Calculations on SrTe3O8 (P42/m, No. 84) with r2SCAN yield an atomic volume of 13.3 Å³/atom. In the lab, SrTe3O8 (P42/m) shows a volume of 13.15 Å³/atom (295 K, diffraction).

With r2SCAN, we obtain for Na5AlP2O8F2 (P-3, No. 147) an atomic volume of 11.5 Å³/atom.

Calculations on BaGe2Te5 (Fd-3m, No. 227) with r²SCAN+rVV10 yield an atomic volume of 37.3 Å³/atom.

With HSE06, we obtain for silicon disulfide (P42/nmc, No. 137) an atomic volume of 24.2 Å³/atom. Measurements on SiS2 (I-42d) find a volume of 21.34 Å³/atom (diffraction).

Calculations on MoVCaSrO6 (C2/c, No. 15) with r2SCAN yield an atomic volume of 11.7 Å³/atom.

With r2SCAN, we obtain for Zn2AsN3 (Cmc21) an atomic volume of 11.5 Å³/atom.

Calculations on Co5Si2B (I4/mcm) with r2SCAN yield an atomic volume of 9.9 Å³/atom.

Calculations on CuCsTeSe3 (P213, No. 198) with r2SCAN yield an atomic volume of 36.6 Å³/atom.

Calculations on CdZn3Se4 (P63mc) with r²SCAN+rVV10 yield an atomic volume of 23.8 Å³/atom.

Calculations on Ir2Sc2Ba3O12 (Pn-3m, No. 224) with r2SCAN yield an atomic volume of 13.8 Å³/atom.

Calculations on Mg8GeSb (P4mm) with vdW-DF-cx yield an atomic volume of 23.8 Å³/atom.

With r2SCAN, we obtain for LiMg3SnB4H (P3m1) an atomic volume of 12.1 Å³/atom.

With r²SCAN+rVV10, we obtain for Ca3Ge2Cl12 (C2/m) an atomic volume of 29.2 Å³/atom.

Calculations on NiScO3 (R3) with r²SCAN+U yield an atomic volume of 10.2 Å³/atom.

With r2SCAN, we obtain for 2H-NbLiS2 an atomic volume of 15.9 Å³/atom. As measured, it has a volume of 15.49 Å³/atom (diffraction).

Calculations on tantalum triselenide (P21/m, No. 11) with optB86b-vdW yield an atomic volume of 22.0 Å³/atom.

With r2SCAN, we obtain for TaMo3 (P4/mmm) an atomic volume of 16.1 Å³/atom.

Calculations on cubic NbBaO3 with r2SCAN yield an atomic volume of 13.8 Å³/atom. As measured, it has a volume of 13.18 Å³/atom (diffraction).

Calculations on Sc8O7 (Fm-3m, No. 225) with r2SCAN yield an atomic volume of 11.8 Å³/atom.

With r²SCAN+rVV10, we obtain for Sn4CaTe5 (I4/m, No. 87) an atomic volume of 32.0 Å³/atom.

With HSE06, we obtain for PbLuCuSe3 (Pnma) an atomic volume of 23.8 Å³/atom.

Calculations on MnLa2BaN5 (I4/mcm, No. 140) with r2SCAN yield an atomic volume of 15.4 Å³/atom.

With r²SCAN+rVV10, we obtain for La3Sb2Te3 (I4/mmm, No. 139) an atomic volume of 33.3 Å³/atom.

Calculations on Ti9In2N8 (P-3m1, No. 164) with PBEsol yield an atomic volume of 11.0 Å³/atom.